DFT results

Compound, Space group, Case, Functional, Remark, Result, experiment
cubic BiLiRuZr, No. 216, -, GGA-PBEsol, -, K0 132 GPa, -
rhombohedral Mg2STe4Zn3, No. 160, +0.5% (11-20) biaxial strain, GGA-PBEsol, -, calculated band gap 1.11 eV, -
PbZn5S4Te2, Cm, -, r2SCAN+rVV10, -, formation energy -0.69 eV/atom, -
tetragonal BaGe3Si, No. 107, -, HSE06, -, D(E) averaged from about 0.2 eV below to about 0.2 eV above EF 0.388 states/eV per atom, -
monoclinic AlAsB3P3, No. 6, -, GGA-PBEsol, without LO-TO splitting, highest Γ-point phonon frequency 761 1/cm, -
Si2GeSn, P3m1, -3% biaxial strain in the (10-10) plane, GGA-PBEsol, -, atomic volume 22.9 Å3/atom, -
RuCo2Ag, P3m1, at 6 GPa, GGA-PBEsol, -, lowest zone-center optical phonon frequency (negative if imaginary) 73.40 1/cm, -
tetragonal CGe13, No. 119, +1% (001) biaxial strain, PET-OMAD-S (machine-learned potential), -, lowest zone-center optical phonon frequency (negative if imaginary) 46.48 1/cm, -
tetragonal BaGa2N4Si, No. 121, -, PET-MAD-S 1.6 (machine-learned potential), -, lowest zone-center optical phonon frequency (negative if imaginary) 157.3 1/cm; mean phonon thermal conductivity κph at a temperature of 300 K 6.985 W/(m·K); κL perpendicular to c at 300 K 7.382 W/(m·K); κph ∥ c at 300 K 6.192 W/(m·K); Tr(κL)/3 at 300 K with zero isotopic mass variance 7.035 W/(m·K), -
ferruccite (NaBF4), Cmcm, at 4.5 GPa, r2SCAN+D4, -, atomic volume 10.3 Å3/atom, NaBF4 (Cmcm) at ambient pressure: volume = 12.11 Å³/atom (diffraction)
L10 PdPt, -, -, GGA-PBEsol, -, atomic volume 14.7 Å3/atom, -
tetragonal Co2Ni5Pt, No. 139, -, OFR2, -, calculated band gap 0.00 eV, -
orthorhombic Cr3SiW2, No. 38, -, HSE06, -, D(E) averaged from about 0.2 eV below to about 0.2 eV above EF 0.246 states/eV per atom, -
tetragonal Si2Sn, No. 141, +0.8% (110) biaxial strain, GFN1-xTB (tight binding), -, energy difference ΔE with respect to the unstrained lattice 0.968 meV per atom; mean in-plane stress σ∥ (positive = tensile) 0.773 GPa, -
hexagonal GaPt, No. 194, -, WC, -, D(E) averaged from about 0.2 eV below to about 0.2 eV above EF 0.239 states/eV per atom, -
Zr4N3, R-3m, -, PET-MAD-S 1.6 (machine-learned potential), doubtful: the cell is unstable against strain in DFT, K0 164 GPa, -
rhombohedral Hg2SSe3Zn2, No. 160, -, LDA, -, calculated band gap 0.00 eV, -
hexagonal AlOSc3, No. 194, -, HSE12, without LO-TO splitting, highest Γ-point phonon frequency 590 1/cm, -
CsKLi4AsP, Pmm2, on the lattice of CsRbLi4AsP, HSE06, -, calculated lowest direct band-gap energy E_dir 1.213 eV, -
HfTi2Te6, P-31m, -3% biaxial strain in the (0001) plane, HSE06+D3(BJ), -, D(E) averaged from about 0.2 eV below to about 0.2 eV above EF 0.317 states/eV per atom; mean in-plane stress σ∥ (positive = tensile) -3.313 GPa, -
orthorhombic AsNO, No. 24, -, r²SCAN, -, atomic volume 14.9 Å3/atom, -
monoclinic Al3As2GaN2, No. 8, -, r2SCAN+D3(BJ), -, atomic volume 15.5 Å3/atom, -
Heusler TiFe2Sn, Fm-3m, -, r²SCAN, "doubtful: the run may have ended in a false, metastable or unconverged electronic or spin state", lowest zone-center optical phonon frequency (negative if imaginary) 239.2 1/cm, -
tetragonal GaInLi2Se4, No. 82, -, PET-OMat-S+D3(BJ) (machine-learned potential), -, VRH shear modulus G 15.95 GPa; E_VRH 42.00 GPa; C11 50.37 GPa; C12 29.00 GPa; C13 33.17 GPa; C33 53.57 GPa, -
2H-S2Sn, -, -, HSE06+D3(BJ), -, calculated band gap 2.32 eV, "band gap = 2.22 eV (hexagonal, 300 K)"
NiSbSe, Pmn21, -, PBEsol+DMFT, -, long-time d-shell moment in the paramagnet (maximum over sites) 0.120 μB; largest instantaneous d-electron local moment 1.017 μB; quasiparticle mass enhancement 1.261, -
rhombohedral AlCsHSb, No. 160, -, GGA-PBEsol, -, K0 28 GPa, -
tetragonal AuPd2Zn3, No. 123, pressurized to 5 GPa, AM05, -, D(E) averaged from about 0.2 eV below to about 0.2 eV above EF 0.292 states/eV per atom, -
cubic CdMg2Nd, No. 225, -, GGA-PBEsol, -, formation energy -0.15 eV/atom, -
TiPdAu, I4mm, -, r²SCAN, -, D(E) averaged from about 0.2 eV below to about 0.2 eV above EF 0.467 states/eV per atom; Fermi-surface average of vF 4.010 10⁵ m/s, -
trigonal MoSe3TeZr, No. 156, +4.5% [1-100]/[0001] shear strain, PBEsol+DMFT, -, long-time d-shell moment in the paramagnet (maximum over sites) 0.033 μB; largest instantaneous d-electron local moment 1.802 μB; quasiparticle mass enhancement 1.023, -
orthorhombic BaN3V, No. 63, pressurized to 16 GPa, r²SCAN, -, distance from barium to the furthest atom in its first coordination sphere 2.911 Å; volume change -12.27 %, -